Simulation summary

Calculations on Re₄S₅Te₃ [R3m] with hybrid DFT (HSE06) yield a computed electronic band gap of 0.6 eV.

With hybrid DFT (HSE06), we obtain for In₂MgNa₄PbS₆Se₂ [P2/m] a computed electronic band gap of 0.4 eV.

Calculations on Zn3Te2Se [Cc] with DD-r²SCANH with spin-orbit coupling yield a computed electronic band gap of 2.3 eV.

With DFT (r2SCAN), we obtain for scandium rhodium germanide (ScRh₃Ge₂) [Imma] a computed electronic band gap of 0.0 eV.

With DFT (r2SCAN), we obtain for lanthanum copper oxide (La₄Cu₂O) [I4/mmm] a computed electronic band gap of 0.0 eV.

Calculations on yttrium niobium oxide (Y₃NbO₇) [C222₁] (start: r²SCAN) with GW (G₀W₀@r²SCAN) yield a computed electronic band gap of 5.0 eV.

Calculations on As₄CaGeNaSn₃ [R-3m] with hybrid DFT (HSE06) yield a computed electronic band gap of 0.0 eV.

Calculations on Nd₄O₇SSi₂Te₂ [I4₁/amd] with hybrid DFT (HSE06) (remark: 4f levels left out) yield a computed electronic band gap of 3.0 eV.

Calculations on Al₃GeN₅Zn [P2₁] with hybrid DFT (HSE06) yield a computed electronic band gap of 4.5 eV.

With hybrid DFT (HSE06), we obtain for Li2ZnGaAlS5 [C2] a computed electronic band gap of 4.2 eV.

Calculations on titanium platinum antimonide (TiPt₆Sb) [R-3m] (non-spin-polarized) with DFT (r2SCAN) yield a computed electronic band gap of 0.0 eV.

Calculations on samarium aluminum oxide (Sm₃AlO₆) [R-3] with hybrid DFT (HSE06) (remark: 4f levels left out) yield a computed electronic band gap of 5.8 eV.

With DFT (PBEsol), we obtain for hcp Ir [P63/mmc] a computed electronic band gap of 0.0 eV. Experiment gives Ir (phase not stated) a band gap of 0 eV (metallic, no gap).

With r²SCAN+rVV10, we obtain for yttrium bismuth iodide (YBi₂I₃) [P31m] a computed electronic band gap of 1.5 eV.

With hybrid DFT (HSE06), we obtain for ZnAl2P2S [P3m1] a computed electronic band gap of 2.0 eV.

With hybrid DFT (HSE06), we obtain for MgGa2SiAs4 [I-42m] a computed electronic band gap of 1.5 eV.

Calculations on Sr4LaSbTe2Se2 [R3m] with G0W0 with spin-orbit coupling yield a computed electronic band gap of 1.5 eV.

With hybrid DFT (HSE06), we obtain for lanthanum aluminum nitride (LaAlN₂) [P4/nmm] a computed electronic band gap of 0.8 eV.

Calculations on Zr3TeO8 [P21] with DFT (r2SCAN) yield a computed electronic band gap of 3.1 eV.

Calculations on zinc molybdate [P2/c] with hybrid DFT (HSE06) yield a computed electronic band gap of 3.5 eV. In experiments on it, the band gap is 3.22 eV (wolframite).

Calculations on strontium germanate [I4₁/a] with hybrid DFT (HSE06) yield a computed electronic band gap of 4.0 eV. When SrGeO3 (cubic perovskite, Pm-3m) is measured, the band gap is 2.7 eV.

With hybrid DFT (HSE06), we obtain for aluminum fluoride (Al₈F₂₅) [P-42m] a computed electronic band gap of 7.2 eV.

With hybrid DFT (HSE06), we obtain for lithium titanium oxide (Li₁₁Ti₅O₁₆) [P-1] a computed electronic band gap of 0.9 eV.

Calculations on BaGeLi₂Mg₂Te₂ [R-3m] with hybrid DFT (HSE06) yield a computed electronic band gap of 0.9 eV.

With hybrid DFT (HSE06), we obtain for B₁₂Mg₈O₂₅Te [P-43m] a computed electronic band gap of 5.2 eV.

With hybrid DFT (HSE06), we obtain for B₅Ba₂LiO₁₀ [P2₁/m] a computed electronic band gap of 6.7 eV.

With hybrid DFT (HSE06), we obtain for Mg₇O₄₀RhSn₁₅Tl [P1] a computed electronic band gap of 1.7 eV.

With DD-RSH-CAM with spin-orbit coupling, we obtain for Ag₈Ba₃S₁₆Si₄Sr [P-42m] a computed electronic band gap of 2.5 eV.

Calculations on Ag2PbAl2Sn3S8 [P21] with r²SCAN+rVV10 yield a computed electronic band gap of 2.0 eV.

Calculations on the Au-Cd compound AuCd₄ [I4/m] with r²SCAN+rVV10 yield a computed electronic band gap of 0.0 eV.

With DFT (PBEsol), we obtain for B₄C₄Nb₂Ti₃ [R-3m] a computed electronic band gap of 0.0 eV.

With G0W0 with spin-orbit coupling, we obtain for potassium cadmium oxide (K₂CdO₂) [Pbcn] a computed electronic band gap of 3.3 eV.